{"formula": "Ga5AlN6", "sg": "P3m1", "case": "-2.4% biaxial strain in the (10-10) plane", "xc": "GFN1-xTB (tight binding)", "volume [Å³ per atom]": 12.5}
{"formula": "spinel cobalt chromite", "sg": "Fd-3m", "xc": "DFT-LDA", "net moment [μB per atom]": 0.42, "measured": "saturation moment per atom 0.0257 μB (spinel)"}
{"formula": "L12 Fe3Ga", "sg": "Pm-3m", "xc": "WC", "computed band gap [eV]": 0.00}
{"formula": "zinc-blende gallium antimonide", "xc": "optB86b-vdW", "computed band gap [eV]": 0.00, "measured": "band gap 0.68 eV (300 K)"}
{"formula": "cubic BaZrO3", "sg": "Pm-3m", "case": "+1.6% biaxial strain in the (110) plane", "xc": "PW91", "energy relative to the unstrained cell [meV/atom]": 6.774, "mean in-plane stress, positive in tension [GPa]": 4.526}
{"formula": "Ti2W5", "sg": "Fmmm", "case": "+1% uniaxial strain along [100]", "xc": "PET-OMAD-S (machine-learned potential)", "energy relative to the unstrained cell [meV/atom]": 1.007, "uniaxial stress, positive in tension [GPa]": 2.062}
{"formula": "CuHg3", "sg": "Pm-3m", "xc": "DFT-LDA", "volume [Å³ per atom]": 18.3}
{"formula": "ordered Ge2.5Si0.5N4", "sg": "F-43m", "xc": "GLLB-SC", "remark": "doubtful", "hole mass (harmonic mean over directions) [m_e]": 0.803}
{"formula": "NbVC2", "sg": "R-3m", "xc": "GGA-PBE", "density [g/cm³]": 6.849, "mean distance to the nearest neighbour [Å]": 2.148, "lattice constant a [Å]": 3.076, "lattice constant c [Å]": 14.90, "mean distance from the Nb site to its 6 nearest neighbours [Å]": 2.207}
{"formula": "In3PAs2", "sg": "I-4m2", "xc": "HSE", "computed band gap [eV]": 0.47, "measured": "In3PAs2 (alloy, F-43m): band gap 0.7 eV (0 K, transmission edge and photoluminescence)"}
{"formula": "ordered InP0.6As0.4", "sg": "R3m", "xc": "GFN1-xTB (tight binding)", "bulk modulus [GPa]": 61}
{"formula": "NbMnIrNi", "sg": "Pmm2", "xc": "GGA-PBEsol", "volume [Å³ per atom]": 13.5}
{"formula": "thortveitite-type manganese pyrophosphate", "case": "+1% biaxial strain in the (100) plane", "xc": "HSE", "computed band gap [eV]": 4.56}
{"formula": "NiMo2", "sg": "P-3m1", "xc": "EAM (force field)", "remark": "without LO-TO splitting", "top optical phonon [cm⁻¹]": 204}
{"formula": "shandite-type Co3Sn2S2", "case": "spins alternating (0001) planes", "xc": "r²SCAN", "density of states within about 0.4 eV of the Fermi level [states/eV per atom]": 0.385, "largest spin moment on one atom [μB]": 0.513, "measured": "Co3Sn2S2 (rhombohedral shandite, R-3m): ordered moment 0.3 μB (for Co, earlier transport measurements as cited)"}
{"formula": "titanium dioxide", "sg": "P3_221", "case": "+2.4% biaxial strain in the (0001) plane, other dimensions held", "xc": "GFN1-xTB (tight binding)", "remark": "doubtful", "hole mass (harmonic mean over directions) [m_e]": 2.692, "measured": "unstrained TiO2 (anatase, I41/amd): hole mass 0.8 m_e (298 K)"}
{"formula": "ordered Sc0.5In0.5N", "sg": "C2/m", "case": "-0.75% biaxial strain in the (001) plane", "xc": "GGA-PBEsol", "longest distance from Sc to its first shell of neighbours [Å]": 2.290, "strain normal to the (001) plane [%]": 0.605}
{"formula": "tetragonal barium titanate", "sg": "P4mm", "xc": "PBE0", "computed band gap [eV]": 4.03, "measured": "band gap 3.3 eV (tetragonal)"}
{"formula": "CdHgS2", "sg": "P3m1", "case": "+2% uniaxial strain along [0001]", "xc": "GW (G0W0 from PBE)", "computed smallest direct gap [eV]": 0.672}
{"formula": "graphite (carbon)", "sg": "P6_3/mmc", "case": "+0.5% biaxial strain in the (0001) plane", "xc": "rev-vdW-DF2", "volume [Å³ per atom]": 8.8, "measured": "unstrained C (P63/mmc): volume 8.82 Å³/atom (diffraction)"}
{"formula": "VTaC2", "sg": "R-3m", "xc": "GGA-PBE", "lattice constant a [Å]": 3.081, "lattice constant c [Å]": 14.89, "density [g/cm³]": 10.41, "mean distance to the nearest neighbour [Å]": 2.153, "shortest distance from Ta to its first shell of neighbours [Å]": 2.202, "longest distance from Ta to its first shell of neighbours [Å]": 2.202}
{"formula": "ordered Cd0.5Zn0.5S0.5Se0.5", "sg": "P3m1", "xc": "PET-OMAD-S+D3(BJ) (machine-learned potential)", "remark": "without LO-TO splitting", "top optical phonon [cm⁻¹]": 290}
{"formula": "ordered Ga0.375Al0.625N", "sg": "Cm", "case": "-0.5% biaxial strain in the (001) plane", "xc": "MACE-MPA-0 (machine-learned potential)", "energy relative to the unstrained cell [meV/atom]": 0.612, "mean in-plane stress, positive in tension [GPa]": -1.782}
{"formula": "Cs4SnS4", "sg": "P-43m", "xc": "mBJ", "mean electron mass [electron masses]": 2.12}